Within AM05, Al4 As2 N1 P1 (I-42m) is found to have a volume of 19 Å³/atom. Au1 Pt4 Sc1 (F-43m) was studied in r2SCAN+rVV10, where its volume equals 17 Å³/atom. Within r²SCAN, Rh7 Si1 (Pmm2) is found to have a volume of 14 Å³/atom. Within r²SCAN, Au3 K1 Sn3 (Pmmn) is found to have a volume of 24 Å³/atom. Experimentally, it has a volume of 23.64 Å³/atom (293 K, diffraction). Within PET-OMat-S+D3(BJ) (machine-learned potential), As1 In6 P5 (P31m) is found to have a volume of 26 Å³/atom. Ti3Fe2Ru4Si3 (Imm2) was studied in vdW-DF2, where its volume equals 14 Å³/atom. Within GGA-PBEsol, Rh1 Ru1 Te4 (P2_1/c) is found to have a volume of 22 Å³/atom. wurtzite-derived Mg2SbN3 was studied in GGA-PBEsol, where its volume equals 14 Å³/atom. Within MACE-MPA-0 (machine-learned potential), Li8SrCaBi4 (P2/m) is found to have a volume of 24 Å³/atom. Within DFT-LDA, Cs2PtF6 (caesium hexafluoroplatinate(IV)) (P-3m1) is found to have a volume of 17 Å³/atom. Within r²SCAN, Co1 Ge3 Ni2 Pd1 Zr2 (Amm2) is found to have a volume of 15 Å³/atom. Within r²SCAN, Al3 Ru2 (I4/mmm) is found to have a volume of 14 Å³/atom. Within DFT-LDA, Ge7Sb (R3m) is found to have a volume of 20 Å³/atom. Ta2B (ditantalum boride) (I4/mcm) was studied in PET-MAD-S 1.6 (machine-learned potential), where its volume equals 14 Å³/atom. In the lab, Ta2B (I4/mcm) shows a volume of 13.56 Å³/atom (diffraction). Within HSE, BaTaO3 (Pm-3m) is found to have a volume of 14 Å³/atom. 2H-stannic sulfide was studied in HSE06+D3, where its volume equals 23 Å³/atom. Mg3La2YAg3 (Amm2) was studied in r²SCAN, where its volume equals 25 Å³/atom. Within GGA-PBEsol, Cr2 Si2 Yb1 (I4/mmm) is found to have a volume of 15 Å³/atom. Ba2 Mg1 Sr8 (C2/m) was studied in r²SCAN, where its volume equals 54 Å³/atom. Within GGA-PBEsol, Ga1 In3 Se1 Te3 (P1) is found to have a volume of 27 Å³/atom. Within r²SCAN, Co4 Ru1 Zr1 (F-43m) is found to have a volume of 13 Å³/atom. Co2 Fe1 Mn1 Ni6 (P2_1/m) was studied in GGA-PBEsol, where its volume equals 11 Å³/atom. Ga5 Sr1 (P6/mmm) was studied in r²SCAN, where its volume equals 21 Å³/atom. Within GGA-PBEsol, Fe1 Mn3 Mo2 (R-3m) is found to have a volume of 12 Å³/atom. BaTaSe3 (P63/mmc) was studied in GGA-PBEsol, where its volume equals 25 Å³/atom. Cr4 Ru1 (I4/m) was studied in r²SCAN, where its volume equals 12 Å³/atom. Within Stillinger-Weber (force field), Cd2SSe (P3m1) is found to have a volume of 26 Å³/atom. Nb1 Sb1 Zr1 (I4/mmm) was studied in GGA-PBEsol, where its volume equals 21 Å³/atom. Within GGA-PBEsol, Ag2InAsSe4 (Aem2) is found to have a volume of 27 Å³/atom. Bi1 I6 In1 Rb2 (Fm-3m) was studied in HSE, where its volume equals 50 Å³/atom. Ir1 Ni2 Sc4 (R-3m) was studied in GGA-PBEsol, where its volume equals 17 Å³/atom. Na2TlPS4 (I-42m) was studied in PET-OMat-S (machine-learned potential), where its volume equals 26 Å³/atom.